{"formula": "La2C2Te", "sg": "C2/c", "xc": "r²SCAN", "modulus of rigidity (G) [GPa]": 28, "Young's modulus E [GPa]": 74}
{"formula": "Ba2TeSe2", "sg": "I4/mmm", "xc": "r2SCAN+rVV10", "theoretical density [g/cm^3]": 5.46, "decomposition energy (negative if stable) [meV per atom]": 30, "cohesive energy (E_coh) [eV/atom]": 4.36}
{"formula": "Sb2AsSe2", "sg": "C2/m", "xc": "r2SCAN+rVV10", "K0 [GPa]": 32}
{"formula": "Y6Ni2Rh", "sg": "Immm", "case": "(112) facet, treated as non-magnetic", "xc": "r²SCAN", "surface formation energy [J/m2]": 1.15}
{"formula": "Fe5Co6Al", "sg": "Immm", "xc": "r²SCAN", "V/N [Å3/atom]": 11.4}
{"formula": "Li6CoCl8 Suzuki phase", "xc": "r²SCAN", "theoretical density [g/cm^3]": 2.39, "decomposition energy (negative if stable) [meV per atom]": 1, "cohesive energy (E_coh) [eV/atom]": 3.50}
{"formula": "Cu2MnI4", "sg": "I-42m", "case": "(110) facet", "xc": "r²SCAN", "surface formation energy [J/m2]": 0.17}
{"formula": "hexagonal InGaO3", "sg": "P6_3/mmc", "xc": "r2SCAN+rVV10", "theoretical density [g/cm^3]": 6.76, "decomposition energy (negative if stable) [meV per atom]": -6, "cohesive energy (E_coh) [eV/atom]": 4.88}
{"formula": "NaSi2N3", "sg": "Cmc21", "xc": "r²SCAN", "theoretical density [g/cm^3]": 3.18, "decomposition energy (negative if stable) [meV per atom]": -132, "cohesive energy (E_coh) [eV/atom]": 5.35}
{"formula": "Ba4MgSi2N6", "sg": "Fddd", "xc": "diffusion Monte Carlo on cohesion (with LDA's fixed nodes, against r2SCAN+rVV10)", "DMC correction to E_coh [eV/atom]": -0.24}
{"formula": "MgBeSi2As4", "sg": "I-4", "case": "(110) surface", "xc": "r²SCAN", "surface formation energy [J/m2]": 0.79}
{"formula": "PbCeV2O8", "sg": "I-4m2", "xc": "r2SCAN+U+rVV10", "modulus of rigidity (G) [GPa]": 34, "Young's modulus E [GPa]": 92}
{"formula": "metaarsenic acid", "sg": "P-1", "case": "(10-1) facet", "xc": "r2SCAN+rVV10", "surface formation energy [J/m2]": 0.20}
{"formula": "InAsO4·H2O", "sg": "P-1", "xc": "r²SCAN", "theoretical density [g/cm^3]": 4.56, "decomposition energy (negative if stable) [meV per atom]": 2, "cohesive energy (E_coh) [eV/atom]": 4.08, "observed": "InAsO4(H2O) (triclinic): density = 4.598 g/cm³ (calculated from X-ray cell)"}
{"formula": "ZrSe5", "sg": "Cmcm", "xc": "r2SCAN+rVV10", "net magnetization [Bohr magnetons per atom]": 0.00}
{"formula": "Mg3HgTe4", "sg": "P-43m", "xc": "derived from the RPA on the volume (on r2SCAN's orbitals)", "density calculated in the random-phase approximation [g/cm^3]": 4.84}
{"formula": "SrAu2Cd5", "sg": "Immm", "xc": "r²SCAN", "formation energy [eV/atom]": -0.37}
{"formula": "orthorhombic calcium stannate", "xc": "HSE06", "calculated direct band gap [eV]": 4.28}
{"formula": "BaInAlTe4", "sg": "I222", "xc": "r2SCAN+rVV10", "theoretical density [g/cm^3]": 5.17, "decomposition energy (negative if stable) [meV per atom]": 14, "cohesive energy (E_coh) [eV/atom]": 3.66}
{"formula": "ScHf5N5", "sg": "C2/m", "case": "(20-1) facet", "xc": "r²SCAN", "surface formation energy [J/m2]": 1.72}
{"formula": "Fe2TiSi", "sg": "Fm-3m", "xc": "r²SCAN", "calculated energy gap [eV]": 0.80, "observed": "Fe2TiSi (full Heusler L2_1, Fm-3m): band gap = 0.4 eV (film, 300 K, optical absorption)"}
{"formula": "HP3-silicon disulfide", "xc": "r²SCAN", "theoretical density [g/cm^3]": 2.28, "decomposition energy (negative if stable) [meV per atom]": 22, "cohesive energy (E_coh) [eV/atom]": 4.26, "observed": "SiS2 (Ibam): cohesive energy = 4.21 eV per atom (heats of formation); SiS2 (orthorhombic, Ibam): density = 2.02 g/cm³"}
{"formula": "AlB2-type TiB2", "sg": "P6/mmm", "xc": "r²SCAN", "modulus of rigidity (G) [GPa]": 266, "Young's modulus E [GPa]": 596, "observed": "shear modulus = 230 GPa (300 K), Young's modulus = 560 GPa (298 K)"}
{"formula": "YMoC2", "sg": "Pnma", "case": "(100) facet", "xc": "r²SCAN", "surface formation energy [J/m2]": 2.12}